ullmannite-type NiSbSe was studied in DFT-r2SCAN, where its net magnetic moment μ equals 0.00 μB per atom.
Within DFT-r2SCAN, Sc4TiCo5 (P4/mmm) is found to have a net magnetic moment μ of 0.17 μB per atom.
Pd3Se4 (Fd-3m) was studied in r2SCAN+rVV10, where its formation enthalpy equals -0.32 eV per atom.
Within DFT-r2SCAN, Pb2Mg(BO3)2 (C2/m) is found to have a V/N of 11.8 Å³ per atom.
the (0001) Ti2SnC MAX phase surface was studied in DFT-r2SCAN, where its surface energy γ equals 1.81 J/m².
Within r2SCAN+rVV10, the (112) surface of La16MoPd15Sb32 (I-42m) is found to have a surface energy γ of 0.94 J/m².
Fe3Pd13 (Amm2) was studied in DFT-r2SCAN, where its max. atomic moment equals 3.56 μ_B, its magnetisation μ0M equals 0.72 T, its abs((N_↑ − N_↓)/(N_↑ + N_↓)) at EF equals 61 % and its energy change from FM to the most stable non-FM ordering equals 58 meV per magnetic atom.
Within DFT-r2SCAN, Ca2LaIr (Cmcm) is found to have a net magnetic moment μ of 0.00 μB per atom.
Within DFT-r2SCAN, NaHf4N5 (Immm) is found to have a crystal density of 11.48 g/cc, a formation energy ΔEcp relative to the most competing phases of 30 meV atom⁻¹, a cohesive energy per atom of 6.83 eV per atom and a DOS at the Fermi level of 0.17 per eV per atom.
Within DFT-r2SCAN, AgPdO2 (P2/m) is found to have a V/N of 13.2 Å³ per atom.
Within r2SCAN+U (on a learned potential's structures, which DFT didn't relax again where its forces were small, with any size correction from that potential's own relaxations), KFeF3 (Cmmm) is found to have a migration energy for vacancy-mediated F diffusion along the most favorable pathway of 0.278 eV.
the (0001) LaHgGa surface (P6_3mc) was studied in DFT-r2SCAN (remark: on the La side of (0001), next to La), where its kinetic barrier to dissociative adsorption of CH4 gas with the r2SCAN meta-GGA equals 0.681 eV, its r2SCAN E_act for CH4_ads dissociation equals 0.81 eV, its r2SCAN transition-state energy for CH4 dissociation equals 0.68 eV and its dissociative chemisorption energy of CH4 with fragments on neighbouring sites at the r²SCAN level equals -0.50 eV.
the (100) pyrite-type RhTe2 surface was studied in DFT-PBEsol, where its vacuum work function equals 4.55 eV.
the (30-31) TmNi3Ga2 surface (P6/mmm) was studied in DFT-r2SCAN (remark: on (30−31), S nearest to Ni and Tm, H to Ni), where its r2SCAN E_act for H2S_ads dissociation equals 0.07 eV and its r2SCAN transition-state energy for H2S dissociation equals -0.87 eV.
SrAu2F8 (I422) was studied in G0W0@r2SCAN, where its computed fundamental band gap from G₀W₀ equals 6.54 eV.
Within HSEsol, Ag4PbZn7In4Te16 (I-4) is found to have a formation enthalpy of -0.43 eV per atom.
Within DFT-HSE06, KNaSrNb6Cl18 (R3) is found to have a computed Eg of 1.59 eV.
Within DFT-r2SCAN, Mn7Ge (I4mm) is found to have a crystal density of 6.75 g/cc, a formation energy ΔEcp relative to the most competing phases of 63 meV atom⁻¹, a cohesive energy per atom of 3.33 eV per atom and a DOS at the Fermi level of 0.76 per eV per atom.
MgTi4N5 (Immm) was studied in r2SCAN+rVV10, quasi-harmonic to first order, where its r²SCAN orientation-averaged coefficient of linear thermal expansion at 300 K equals 7.5 ppm/K, its average linear thermal expansion coefficient from 300 to 1000 K calculated with r2SCAN equals 9.3 ppm/K, its mode-averaged Grüneisen parameter at 300 K calculated with the r²SCAN functional equals 1.86 and its r2SCAN thermal pressure coefficient at 300 K equals 5.97 MPa/K.
Within DFT-r2SCAN, Ti3Zn3C (Fd-3m) is found to have a shear modulus of 98 GPa and an E of 239 GPa.
CuZn3InS5 (C2221) was studied in DFT-HSE06, where its V/N equals 20.6 Å³ per atom.
Pb4Hf3TeO13 (R3m) was studied in DFT-r2SCAN, where its V/N equals 14.6 Å³ per atom.
Cd3BeS4 (Pmn2_1) was studied in DFT-r2SCAN, where its computed direct gap Eg^dir equals 2.19 eV.
A neutral Se vacancy in CuAl3As2Se2 (P-4m2) was studied in DFT-r2SCAN, where its change in total cell magnetization due to one vacancy equals 0.00 μ_B.
Within DFT-r2SCAN, the (001) SiAs4Se8 surface (P-4) (remark: on (001), next to As and Se) is found to have a kinetic barrier to dissociative adsorption of H2 gas with the r2SCAN meta-GGA of 1.361 eV, a r2SCAN transition-state energy for H2 dissociation of 1.36 eV and a dissociative chemisorption energy of H2 with fragments on neighbouring sites at the r²SCAN level of 0.83 eV.
Within DFT-r2SCAN, the (10-1) surface of Sr2ScSbO6 (P21/c) is found to have a surface energy γ of 1.50 J/m².
the (041) Rh5Al2As surface (Pbam) was studied in DFT-r2SCAN, where its vacuum work function equals 4.81 eV.
ordered ZnTe0.2Se0.8 (I-4m2) was studied in G0W0 with spin-orbit coupling, where its computed Eg equals 2.22 eV.
Within r2SCAN+rVV10, the (103) GaPb2Sb surface (I-42d) is found to have a vacuum work function of 4.11 eV.
Within the study of a defect (r2SCAN, against HSE06's band edges), interstitial N in MgBeSn2P4 (I-4) is found to have a defect formation energy E_f (EF at midgap, most favorable chemical potentials) of 3.24 eV and an interstitial formation energy at mid-gap (elemental reference) of 1.49 eV.
Within band alignment in G0W0 (on r2SCAN's bands), the (10-1) α-SrSiO3 surface (C2/c) is found to have an IP (G0W0, most stable surface) of 9.20 eV and an electron affinity from one-shot GW of 1.32 eV.
tetragonal GeO2 was studied in DFT-r2SCAN, where its high-frequency dielectric constant ε∞ (r2SCAN) equals 4.01. As measured, it has an electronic permittivity of 4.1 (in the basal plane).